First-principles data

When orthorhombic Ti3HfMn4 intermetallic (Fmmm, #69) is calculated with r2SCAN (remark: doubtful), the net magnetization is 0.42 μB per atom. When monoclinic H3CdSCl3 (Pm, #6) is calculated with PET-MAD-S 1.6+D3(BJ) (machine-learned potential), the B0 is 36 GPa. We ran r2SCAN on Pt2Fe5Pd3 (P2/m) (on the lattice of Mn2Fe5Pd3) and found that its net magnetization is 1.74 μB per atom. When MAX-phase Nb2GaC (under uniaxial strain of +1% in the [0001] direction) is calculated with r2SCAN, the length of lattice vector a is 3.127 angstrom, the c-axis length is 13.69 angstrom, the calculated density is 7.665 g/cm³, the mean nearest-neighbour (NN) spacing is 2.349 angstrom, the minimum distance from Ga to its nearest neighbors is 2.838 angstrom and the longest Ga–X distance (X = first-shell neighbor) is 3.127 angstrom. When unstrained Nb2GaC (P63/mmc) is measured, a = 3.13, c = 13.56 Å (powder) and the density is 7.73 g/cm³. When NiAs-type MgTe (P63/mmc) is calculated with LDA, the average volume per atom is 25.5 Å³ per atom. As measured, MgTe (P63mc) has a volume of 32.42 Å³/atom (diffraction). We ran HISS on monoclinic SnMn2SeS2 (C2/m, #12) (constrained to the SnPt2SeS2 lattice) and found that its maximum local spin moment is 4.551 μB. We ran WC on orthorhombic Zr3Rh3Al2Ga intermetallic (Amm2, #38) and found that its density of states within about 0.2 eV of the Fermi energy is 0.643 states/eV per atom. When orthorhombic Ca3Y intermetallic (Cmmm, #65) (P = 8 GPa) is calculated with WC, the average volume per atom is 28.8 Å³ per atom.